Computed values

Compound; Space group; Case; Theory; Remark; Result; experimental value
AgGa3AsPSe2; P1; -; DFT-PBEsol; doubtful: the gap is so narrow that the bands may be inverted; electron effective mass 0.04 m_e; -
B2 RhGa; Pm-3m; -; rev-vdW-DF2; -; E_f -0.7 eV per atom; formation enthalpy = -146.4 kJ/mol (powder, high-temperature direct synthesis calorimetry)
HgPbS; P3m1; fixed HgGeS cell; r2SCAN+rVV10; -; "threshold energy for strong absorption (10 per micrometer) 0.984 eV; reflectance R at λ = 589 nm 36.89 %; n at 589 nm 3.731; absorption index k at 589 nm 1.126; n at 193 nm 1.401; absorption index k at 193 nm 1.752"; -
RuWO5; C2/c; -; LAK; -; electronic density of states near the Fermi level (within about 0.4 eV) 0.511 states/eV per atom; -
YF3; P6_3/mmc; -; DFT (r2SCAN); -; direction-averaged hole mass mh (harmonic mean) 2.344 m_e; -
CrP2; P6_3/mmc; -; MS2; -; electron effective mass 0.73 m_e; -
Tl2LiMnH6; P-3m1; -; DFT-PBEsol; -; E_f 0.1 eV per atom; -
AuIn2; Fm-3m; under uniaxial strain of -1.5% in the [111] direction; HISS; -; calculated bandgap 0.0 eV; unstrained AuIn2 (Fm-3m): band gap = 0 eV (a metal, no gap)
MgCoIrSn; F-43m; -; optB88-vdW; -; magnetic moment 0.1 μB per atom; -
HfCrPt6; P4/mmm; -; r2SCAN-L; -; "electronic density of states near the Fermi level (within about 0.2 eV) 0.959 states/eV per atom; spin polarization near the Fermi level 43.49 %; largest atomic spin magnetic moment 3.293 μB"; -
Ti2Ta2SSe7; P3m1; fixed Hf2Ta2SSe7 cell; OFR2; -; electronic density of states near the Fermi level (within about 0.4 eV) 0.493 states/eV per atom; -
rock-salt ZnO; Fm-3m; under uniaxial strain of +0.75% in the [001] direction; rigid-ion Morse (force field); -; cell volume per atom 9 Å3/atom; unstrained ZnO (P63mc): volume = 11.80 Å³/atom (diffraction)
ZrPd3; Pm-3m; on the lattice of YPd3; DFT (r2SCAN); doubtful: differences from other cells or methods may come from unequal k-meshes, smearings or other settings; "G_Hill 61.56 GPa; Young's modulus (Voigt–Reuss–Hill average) 159.3 GPa; elastic stiffness constant C11 197.5 GPa; elastic stiffness constant C12 94.76 GPa; elastic stiffness constant C44 69.46 GPa"; -
TaN; P6_3mc; -; DFT-PBEsol; -; E_f -0.9 eV per atom; TaN (phase not stated): formation enthalpy = -1.261 eV/atom (298 K)
MnAuZn6; P4/mmm; nonmagnetic calculation; DFT-PBEsol; -; "cell parameter a 3.738 Å; c 7.812 Å; crystallographic density Dx 9.799 g/cc; average nearest-neighbor distance ⟨dNN⟩ 2.627 Å"; -
SrRuTeO6; P-31m; -; SCAN0; doubtful: it includes the strain energy of another functional's geometry; energy relative to the ordered P312 structure 367.3 meV/atom; -
MgZn2InGaO6; Pm; +1.5% (001) biaxial strain; DFT-PBEsol; -; calculated minimum vertical band gap 0.847 eV; -
InGa3Al3Sb7; R3m; -; DFT (r2SCAN); -; calculated bandgap 0.4 eV; -
Fe3Ni; Immm; -; DFT (r2SCAN); -; "electronic density of states near the Fermi level (within about 0.2 eV) 0.721 states/eV per atom; average Fermi velocity 3.615 10⁵ m/s; spin polarization near the Fermi level -63.02 %; largest atomic spin magnetic moment 2.873 μB"; -
SnH2F2; C2/c; under an applied pressure of 4 GPa; r2SCAN+D3(BJ); -; cell volume per atom 10 Å3/atom; -
Sb2STe2; P2/m; -; r2SCAN+D3(BJ); -; "threshold energy for strong absorption (10 per micrometer) 0.938 eV; reflectance R at λ = 589 nm 61.47 %; n at 589 nm 5.121; absorption index k at 589 nm 3.962; n at 193 nm 0.982; absorption index k at 193 nm 1.563"; -
Ba2YFe3O8; P4/mmm; -1.5% (100) biaxial strain; DFT-PBEsol; -; "electronic density of states near the Fermi level (within about 0.4 eV) 0.403 states/eV per atom; spin polarization near the Fermi level -53.80 %; largest atomic spin magnetic moment 3.157 μB"; unstrained Ba2YFe3O8 (P4/mmm): ordered moment = 3.49 μB (for Fe, 295 K, neutron powder diffraction)
In3AsSb2; P-3m1; under uniaxial strain of -0.8% in the [0001] direction; hybrid DFT (HSE06); -; electronic density of states near the Fermi level (within about 0.4 eV) 0.427 states/eV per atom; -
Ga8N3Sb5; P3m1; -; PET-OMAD-S (machine-learned potential); -; cell volume per atom 21 Å3/atom; -